Calculated properties

PET-MAD-S 1.6+D3(BJ) (machine-learned potential) predicts that the lead calcium fluoride PbCaF$_{4}$ in P4/mmm has a Hill shear modulus of 30.52 GPa, an isotropic Young's modulus in the Voigt–Reuss–Hill (VRH) scheme of 81.06 GPa, an elastic stiffness c11 of 114.5 GPa, an elastic stiffness c12 of 59.54 GPa, an elastic stiffness c13 of 54.57 GPa and an elastic stiffness c33 of 142.8 GPa.
vdW-DF-cx predicts that the tantalum gallium carbide Ta$_{2}$GaC in R3m has an electronic density of states near the Fermi level (within about 0.2 eV) of 0.349 states/eV per atom and an average electron speed at the Fermi level of 5.476 10⁵ m/s.
MACE-MPA-0 (machine-learned potential) gives the tin germanide SnGe$_{3}$ in P3m1 (uniaxial strain ∥ [11-20]: -1%) a V/N of 26.2 Å³/atom.
DFT (LDA) gives RbAlCl6 in P1 (remark: doubtful: it includes the strain energy of another functional's geometry) a formation energy per atom of -1.49 eV/atom.
MS1 gives ZrSnO4 in I41md a V/N of 12.7 Å³/atom.
AM05 gives Mg3Hf4Zr2 in P-1 (at 4 GPa) a V/N of 21.2 Å³/atom.
DFT-PBEsol gives Cd$_{2}$SnSiBi$_{4}$ in I-4 a bulk modulus of 39 GPa.
hybrid DFT (HSE06) gives the magnesium scandium tantalum oxide Mg$_{2}$ScTaO$_{6}$ in R3 ((0001) in-plane biaxial strain of +1.5%) a calculated energy band gap of 6.11 eV.
In experiments on SnSb (Fm-3m), the volume is 28.79 Å³/atom (diffraction). SevenNet-0 (machine-learned potential) predicts that rock-salt tin antimonide has a V/N of 29.8 Å³/atom.
DFT-PBEsol gives Pb$_{3}$SSe$_{2}$ in C2/c a wavenumber of the lowest-lying optical phonon at the Brillouin zone centre (negative if imaginary) of 34.92 1/cm, an isotropic average of the lattice thermal conductivity tensor at 300 K of 1.294 W/m-K and a mean κ$_{lat}$ of the monoisotopic crystal at T = 300 K of 1.296 W/m-K.
hybrid DFT (HSE06) predicts that GaAl3AsP2Sb in Cm has a maximum phonon frequency at Γ (simulation cell) of 408.5 1/cm and a mixing energy relative to GaAl$_{3}$P$_{3}$Sb and GaAl$_{3}$As$_{3}$Sb in the R3m structure of 2.927 meV atom⁻¹.
DFT-PBEsol predicts that Cu4Ag4Ge in I4/mmm has a formation energy per atom of 0.11 eV/atom.
PET-OMAD-S (machine-learned potential) gives Al3InTe4 in Pm-3m a bulk modulus of 54 GPa.
DFT-PBEsol predicts that GaZnPS in R3m has a V/N of 19.7 Å³/atom.
r2SCAN+D3(BJ) gives C$_{2}$F$_{4}$ (tetrafluoroethylene) in P2$_{1}$/c (at p = 3 GPa) (remark: without LO-TO splitting) a highest phonon wavenumber at q = 0 (without LO–TO splitting) of 1929 1/cm.
r2SCAN+D3(BJ)-ATM predicts that SnInScSrO$_{6}$ in R3 has an electron band mass of 0.35 m0.
DFT-PBEsol predicts that Mg3SSe2 in Immm has a wavenumber of the lowest-lying optical phonon at the Brillouin zone centre (negative if imaginary) of 106.9 1/cm, an isotropic average of the lattice thermal conductivity tensor at 300 K of 6.563 W/m-K and a mean κ$_{lat}$ of the monoisotopic crystal at T = 300 K of 6.687 W/m-K.
hybrid DFT (HSE06) predicts that Z phase (CrTaN) has an elastic stiffness c33 of 555.8 GPa, an elastic stiffness c44 of 156.1 GPa, a polycrystalline Poisson's ratio ν (Hill average) of 0.240, a v$_{L}$ (polycrystal) of 6.989 km s⁻¹, a polycrystalline transverse sound velocity of 4.088 km s⁻¹ and a Debye temperature from elastic constants of 609.0 K.
DFT (LDA) predicts that the thallium copper telluride TlCuTe in P4/nmm (remark: doubtful: it relaxed to a cell whose proportions differ from the given one's by over 8%) has a wavenumber of the lowest-lying optical phonon at the Brillouin zone centre (negative if imaginary) of 41.46 1/cm.
OFR2 predicts that intermetallic CaYRh$_{2}$ in P4/mmm (remark: doubtful) has an electronic density of states near the Fermi level (within about 0.2 eV) of 0.422 states/eV per atom and an average electron speed at the Fermi level of 6.114 10⁵ m/s.
r2SCAN+SOC gives intermetallic YZrCu$_{2}$Al$_{2}$ in P-6m2 (in the unit cell of YZrCu$_{2}$Ga$_{2}$) an electronic density of states near the Fermi level (within about 0.2 eV) of 0.817 states/eV per atom.
DFT (LDA) gives NiAs-type aluminum phosphide (at p = 2 GPa) a V/N of 15.3 Å³/atom.
DFT (r2SCAN) predicts that the lanthanum copper germanide La$_{3}$CuGe$_{3}$ in Imm2 ((001) in-plane biaxial strain of -3%) (remark: without LO-TO splitting) has a highest phonon wavenumber at q = 0 (without LO–TO splitting) of 246 1/cm.
r2SCAN+rVV10 predicts that WMo2O8 in P-3m1 (-1.5% biaxial strain in the (0001) plane) has a V/N of 15.0 Å³/atom.
DFT (r2SCAN) predicts that the beryllium copper tin sulfide BeCu$_{2}$SnS$_{4}$ in I-42m has a V/N of 18.3 Å³/atom.
r2SCAN+D3(BJ) predicts that GeGaSbSe in P3m1 has a V/N of 27.3 Å³/atom.
As measured, SiC (6H, P63mc) has a thermal conductivity of 4.9 W/(cm K) (293 K, doping 1e17 cm-3). DFT (r2SCAN) gives SiC (silicon carbide) in Imm2 a wavenumber of the lowest-lying optical phonon at the Brillouin zone centre (negative if imaginary) of 324.5 1/cm, an isotropic average of the lattice thermal conductivity tensor at 300 K of 270.7 W/m-K and a mean κ$_{lat}$ of the monoisotopic crystal at T = 300 K of 293.9 W/m-K.
PET-OMAD-S (machine-learned potential) gives SnHgCu$_{2}$Se$_{2}$Te$_{2}$ in C2 a formation energy per atom of -0.18 eV/atom.
B3LYP gives InGaPAs in Pm a calculated min. direct gap of 1.302 eV.
MACE-MPA-0+D3(BJ) (machine-learned potential) predicts that Zr3Se2SH3Cl3 in Cm has a Hill shear modulus of 22.54 GPa, an isotropic Young's modulus in the Voigt–Reuss–Hill (VRH) scheme of 58.32 GPa, a maximum phonon frequency at Γ (simulation cell) of 1171 1/cm, a mixing energy relative to ZrSHCl and ZrSeHCl in the R3m structure of -2.264 meV atom⁻¹ and a polycrystalline Poisson's ratio ν (Hill average) of 0.294.
hybrid DFT (HSE06) predicts that Ti2GaC in R3m has an elastic stiffness c13 of 60.74 GPa, an elastic stiffness c33 of 307.0 GPa, an elastic stiffness c44 of 105.9 GPa, a polycrystalline Poisson's ratio ν (Hill average) of 0.186, a v$_{L}$ (polycrystal) of 7.621 km s⁻¹ and a polycrystalline transverse sound velocity of 4.732 km s⁻¹.
MACE-MPA-0 (machine-learned potential) predicts that Ti5Pd in Cmmm has a wavenumber of the lowest-lying optical phonon at the Brillouin zone centre (negative if imaginary) of 61.64 1/cm.